r²SCAN predicts that a 2D sheet of InSbSeTe₂ (remark: doubtful) has an IP of 5.02 eV.
When WO3 (monoclinic, P21/c) is measured, a = 7.297, b = 7.528, c = 7.68 Å (powder, P21/n setting, XRD Rietveld refinement, on the paper's own axes). When unstrained WO3 (P21/c) is measured, the density is 7.29 g/cm³ (298 K). PBE predicts that γ-tungstia (+0.8% uniaxial deformation along [001]) (remark: doubtful: the cells may differ in a second way, such as a distortion that only some of them made, so their differences needn't come from the stated change) has a lattice constant a of 7.676 Å, a length of lattice vector b of 7.565 Å, a ρ of 6.687 g/cm^3, a mean nearest-neighbour distance of 1.810 Å, a shortest O–neighbor distance in the first coordination shell of 1.777 Å and a maximum first-shell O–neighbour separation r_max of 1.966 Å.
r²SCAN predicts that a sheet of TiSn2S3Se3 (+0.5% uniaxial strain along a shortest lattice vector) has an E_strained − E_unstrained of 0.146 meV/atom and a uniaxial stress (tension positive) of 0.296 N/m.
SevenNet-0 (machine-learned potential) predicts that a 2D sheet of InGaSSe (-1.5% in-plane biaxial strain) has a lowest optical phonon frequency at Γ (imaginary shown as negative) of 34.16 cm⁻¹.
PBE predicts that ordered Hf₀.₅Zr₀.₅O₂ (I4₁/a) (+1.5% uniaxial deformation along [001]) has an E_strained − E_unstrained of 1.770 meV/atom and a tension-positive uniaxial stress of 3.498 GPa.
PET-OMat-S (machine-learned potential) predicts that Zn2BVO6 (R3) has a C44 of 26.14 GPa, a polycrystalline Poisson's ratio ν (Hill average) of 0.329, a longitudinal sound speed in the polycrystalline material of 6.380 km s⁻¹, a transverse wave speed c_T in a polycrystalline solid of 3.219 km s⁻¹ and a Debye temperature from elastic constants of 498.0 K.
When unstrained BaSnP2O8 (C2/m) is measured, the volume is 14.13 Å³/atom (293 K, diffraction). PBEsol gives yavapaiite-type BaSnP₂O₈ (+0.8% uniaxial deformation along [001]) an average volume per atom of 14.2 A^3/atom.
RPBE predicts that a 2D sheet of Sn₃SSe₅ (remark: doubtful) has an E_vac − E_CBM of 5.15 eV.
EAM (force field) gives Fe₂Co₃Pt (Cmmm) a lowest optical phonon frequency at Γ (imaginary shown as negative) of 67.23 cm⁻¹.
MACE-MPA-0 (machine-learned potential) predicts that PbSrZr₂O₆ (Amm2) (remark: without LO-TO splitting) has a highest Γ-point phonon frequency of 731 cm⁻¹.
LDA gives ordered Al₂Se₁.₅Te₁.₅ (P2/m) (+0.75% (001) biaxial strain) a DOS within ~0.2 eV of E_F of 0.163 states/eV per atom.
r²SCAN gives calcium carbodiimide (R3̄m) a lowest optical phonon frequency at Γ (imaginary shown as negative) of 251.8 cm⁻¹.
In the lab, NbIr3 (Pm-3m) at ambient pressure shows a volume of 14.72 Å³/atom (diffraction). r²SCAN gives NbIr3 (Pm-3m) (at 7.5 GPa) an average volume per atom of 14.7 A^3/atom.
r²SCAN predicts that ordered Ga₀.₅Al₀.₅N (P3m1) has a theoretical VBM–CBM gap of 3.39 eV.
LDA gives Cd₃GaC (Pm3̄m) (remark: without LO-TO splitting) a highest Γ-point phonon frequency of 454 cm⁻¹.
PBE+D3(BJ) gives W2V2S5Se3 (P3m1) an average volume per atom of 17.9 A^3/atom.